At the PET-OMAD-S (machine-learned potential) level, NaTlCdTe2 in C2/m, #12 (remark: without LO-TO splitting) shows a top zone-centre optical mode of 168 cm-1. According to GFN1-xTB (tight binding), Sn5Ge4Si in Imm2, #44 (pressurized to 6 GPa) has a cell volume per atom of 26.0 Å^3/atom. According to HSE, LiAuF4 in I4/mcm, #140 has a calculated E_g (direct) of 4.201 eV. According to SCAN+rVV10, PtSnTe3S in P3m1, #156 (-0.5% [11-20] uniaxial strain) has a density of states within about 0.2 eV of the Fermi energy of 0.423 states/eV per atom, an elastic strain energy of 0.061 meV per atom and a σ_uniaxial (tensile > 0) of -0.333 GPa. At the GGA-PBEsol level, Cs2SrF4 in I4/mmm (remark: without LO-TO splitting) shows a top zone-centre optical mode of 360 cm-1. At the PET-OMat-S (machine-learned potential) level, TiNbMoZn in P4mm, #99 (-3% [001] uniaxial strain) (remark: without LO-TO splitting) shows a top zone-centre optical mode of 273 cm-1. At the r2SCAN+SOC level, CaMgPd2Zn in I-4m2, #119 shows a calculated band-gap energy of 0.00 eV. According to r²SCAN, AgYSn2 in P4/mmm, #123 (remark: without LO-TO splitting) has a top zone-centre optical mode of 187 cm-1. At the HSE level, TiHfCN in P4mm, #99 shows a formation energy from the elements of -1.41 eV atom⁻¹. According to r²SCAN, marcasite-type OsN2 (remark: without LO-TO splitting) has a top zone-centre optical mode of 867 cm-1. At the HSE level, Ni2Sn3 in P-3m1, #164 shows a calculated band-gap energy of 0.00 eV. At the LDA level, Zr2SSeTe2 in Imm2, #44 (remark: without LO-TO splitting) shows a top zone-centre optical mode of 276 cm-1. At the PET-MAD-S 1.6 (machine-learned potential) level, In5Al2As4P3 in R3m, #160 (strained +2.25% in shear between [1-100] and [0001]) shows a min. optical phonon freq. at Γ (imag. as negative) of 28.42 cm-1. According to PET-OMAD-S (machine-learned potential), LiGaTe2 in I4/mcm has a formation energy from the elements of -0.51 eV atom⁻¹. At the r²SCAN level, TiNb2MoN4 in P3m1, #156 shows a formation energy from the elements of -1.13 eV atom⁻¹. According to r²SCAN, RbCl3 in R-3m (remark: doubtful) has a harmonic average of the effective mass of holes over crystal directions of 2.366 m0. At the optB88-vdW level, SrCuSF in P4/nmm, #129 shows a cell volume per atom of 17.0 Å^3/atom. Experimentally, it has a volume of 16.94 Å³/atom (diffraction). According to GGA-PBEsol, BaMgCu in P4/nmm, #129 (remark: without LO-TO splitting) has a top zone-centre optical mode of 261 cm-1. According to GGA-PBEsol, HfSeTe in F-43m has a speed of sound (longitudinal, polycrystalline) of 2.853 km s⁻¹, a S-wave velocity of the polycrystalline material of 1.610 km s⁻¹ and a Debye temperature from elastic constants of 176.7 K. According to GGA-PBEsol, CaAl2C2 in P-3m1, #164 has an elastic stiffness constant C13 of 49.13 GPa, an elastic stiffness constant C33 of 244.4 GPa, an elastic stiffness constant C44 of 108.9 GPa, a ν (Hill average) of 0.165, a speed of sound (longitudinal, polycrystalline) of 9.572 km s⁻¹ and a S-wave velocity of the polycrystalline material of 6.066 km s⁻¹. At the GGA-PBEsol level, TiNiCu2 in P4/nmm, #129 shows a formation energy from the elements of -0.20 eV atom⁻¹. At the PBEsol+D3 level, LiO2Cl in C2/c shows a harmonic average of the effective mass of holes over crystal directions of 2.256 m0. At the HSE level, wolframite-type NiMoO4 (+2.4% [100] uniaxial strain) (remark: not the ground state; without LO-TO splitting) shows a top zone-centre optical mode of 889 cm-1. Measurements on unstrained NiMoO4 (P2/c) find a highest zone-centre phonon of 852 cm⁻¹ (polycrystal, 295 K, Raman spectroscopy). At the GGA-PBEsol level, PtSn3S8 in R-3m shows a K_0 of 43 GPa. At the r²SCAN level, Zn2Ge2P3As in C2, #5 shows a calculated E_g (direct) of 1.515 eV. According to GGA-PBEsol, Cu4PtAl5 in P4/mmm, #123 has a density of states within about 0.2 eV of the Fermi energy of 0.260 states/eV per atom. According to GGA-PBEsol, YCrSi in P4/nmm, #129 (remark: not the ground state; doubtful) has a min. optical phonon freq. at Γ (imag. as negative) of -71.34 cm-1. According to TPSS, YScIn2N4 in I-4m2, #119 (+1.5% biaxial strain parallel to (001)) has a calculated band-gap energy of 1.23 eV. According to GGA-PBEsol, InAlB2N4 in Pm, #6 has a n_∞ (orientational average) of 2.434. At the GGA-PBEsol level, Ba2FeTaO6 in Fm-3m, #225 (lattice fixed to that of Ba2AlTaO6) shows a min. optical phonon freq. at Γ (imag. as negative) of 132.3 cm-1. According to GFN1-xTB (tight binding), Ag2PbBr4 in C2/m, #12 (remark: doubtful: it relaxed to a cell whose proportions differ from the given one's by over 8%) has a min. optical phonon freq. at Γ (imag. as negative) of 29.53 cm-1. According to GGA-PBEsol, CuAlF5 in Immm, #71 (remark: without LO-TO splitting) has a top zone-centre optical mode of 708 cm-1.